Computed values

According to HSE06+D3, a sheet of ScBr3 (R-3) (2 layers) has a calculated lowest direct band-gap energy E_dir of 4.520 eV. Experiment gives bulk ScBr3 (R-3) an optical gap of 3.5 eV (p to d band edge, approximate, optical absorption). At the HSE06 level, the RbSbTe2(11-20) surface (R3m, No. 160) (8.9-Å-thick slab) shows a calculated lowest direct band-gap energy E_dir of 1.885 eV. At the HSE03+SOC level, the (110) surface of ScTaCo2Bi2 (Pmn21) (7.7 Å film) shows a calculated lowest direct band-gap energy E_dir of 0.405 eV. At the HSEsol level, the β-MoZnO4(001) surface (7.3-Å-thick slab) shows a calculated lowest direct band-gap energy E_dir of 3.990 eV. When bulk MoZnO4 (wolframite, P2/c) is measured, the band gap is 3.22 eV. According to rVV10, ZrSn2PtSe8 (C2) (remark: doubtful: the gap is so narrow that the bands may be crossed or inverted) has a calculated lowest direct band-gap energy E_dir of 0.209 eV. According to LDA, an atomically thin sheet of CdCa2I6 (C2/m, No. 12) (number of layers: 3) has a calculated lowest direct band-gap energy E_dir of 2.474 eV. According to PBEsol, the ordered In0.8Al0.2P0.2Sb0.8(100) surface (Imm2, No. 44) (4.4-Å-thick slab) has a calculated lowest direct band-gap energy E_dir of 1.268 eV. At the HSE06 level, the Zn2SrP2(11-20) surface (P-3m1, No. 164) (6.1-Å-thick slab) shows a calculated lowest direct band-gap energy E_dir of 1.536 eV. In the lab, bulk Zn2SrP2 (P-3m1) shows a smallest direct gap of 1.89 eV (powder, diffuse reflectance).